First-principles data

## Mg2Ag2Sr3P4 (P-3m1, trigonal), (10-10) plane strained biaxially by +2%
HSE06 results
calculated smallest direct gap: 1.052 eV
energy relative to the unstrained cell: 6.630 meV/atom
mean in-plane stress, positive in tension: 2.197 GPa

## SnTiS4 (P-3m1, trigonal), (0001) plane strained biaxially by +0.75%
HSE06+D3(BJ) results
calculated smallest direct gap: 1.440 eV

## RbK2InCl4 (P2/m), -1.5% biaxial strain in the (001) plane
HSE06 results
calculated smallest direct gap: 4.386 eV

## SbNO (Cc, monoclinic), (001) plane strained biaxially by +1%
DD-r2SCANH results
calculated smallest direct gap: 4.097 eV

## SnTlCl3 (R-3, rhombohedral)
r2SCAN0 results
calculated smallest direct gap: 5.087 eV

## MgCd2S3 (P-3m1)
RS-DDH results
calculated smallest direct gap: 2.572 eV

## ordered In0.6Al0.4P (I-4m2, tetragonal)
HISS results
calculated smallest direct gap: 2.381 eV
measured: In0.6Al0.4P (alloy, P63mc): band gap = 2.23 eV (nanostructure, 300 K, photoluminescence)

## SnHf2S2Se4 (P3m1, trigonal), (0001) plane strained biaxially by +1.5%
HISS results
calculated smallest direct gap: 2.417 eV

## Rb2K2CsF5 (C2/m, monoclinic), -1% [001] uniaxial strain
revPBE0 results
calculated smallest direct gap: 8.806 eV

## w-BN, +1.2% [1-100] uniaxial strain
HSE06 results
calculated smallest direct gap: 9.739 eV
measured: BN (hexagonal layered, P63/mmc): smallest direct gap = 6.36 eV (film, 300 K, photocurrent excitation spectroscopy)

## CsRb3K2Tl2Te4 (Pm)
PBE0-1/3 results
calculated smallest direct gap: 3.381 eV
shear modulus (Hill average): 3.53 GPa
Young's modulus (Hill average): 9.56 GPa
Poisson's ratio (Hill average): 0.352
longitudinal speed of sound in a polycrystal: 1.960 km/s
transverse speed of sound in a polycrystal: 0.938 km/s

## GaAlSb2O8 (P2, monoclinic), (001)-plane biaxial strain: +1%, cell clamped out of plane
DD-r2SCANH results
calculated smallest direct gap: 4.684 eV

## Sn2TiC3 (P6_3mc, hexagonal)
DD-r2SCANH results
calculated smallest direct gap: 2.549 eV

## In2AgAsTe2 (I-4m2, tetragonal)
HSE06 results
calculated smallest direct gap: 0.511 eV

## InAl2P3 (Imm2), at 3 GPa
DD-RSH-CAM results
calculated smallest direct gap: 2.340 eV

## HgCsF (P4/nmm, tetragonal)
B3PW91 results
calculated smallest direct gap: 2.963 eV

## AgGeSeF (P4/nmm)
HSE06 results
calculated smallest direct gap: 2.161 eV

## RbK2P (Fm-3m)
TPSS results
calculated smallest direct gap: 1.115 eV

## PdRaBr6 (R-3m, rhombohedral)
HSE06 results
calculated smallest direct gap: 1.219 eV

## AlGa2In3P6 (C222, orthorhombic), same cell size and shape as In3Ga2AlAs6
HSE06 results
calculated smallest direct gap: 1.291 eV

## Ag3LiNa2C6 (R32, rhombohedral), under uniaxial strain of +2.25% in the [11-20] direction, other dimensions fixed
DD-RSH-CAM results
calculated smallest direct gap: 4.836 eV

## InAlN2 (P3m1), -0.5% biaxial strain in the (11-20) plane
evGW0@r2SCAN results
calculated smallest direct gap: 2.195 eV
measured: Al0.5In0.5N (alloy, wurtzite, P63mc): optical gap = 2.56 eV (film, sputtered on sapphire, degenerate n-type 10^20-10^21 cm-3, Burstein-Moss shifted)

## ZnMg2O3 (Cc, monoclinic), (001) plane strained biaxially by -2.4%
r2SCAN results
calculated smallest direct gap: 3.149 eV

## SnHgCuNaSe4 (I-4, tetragonal), (110) plane strained biaxially by +2.4%
r2SCAN results
remark: doubtful: the gap is so narrow that the bands may be crossed or inverted
calculated smallest direct gap: 0.070 eV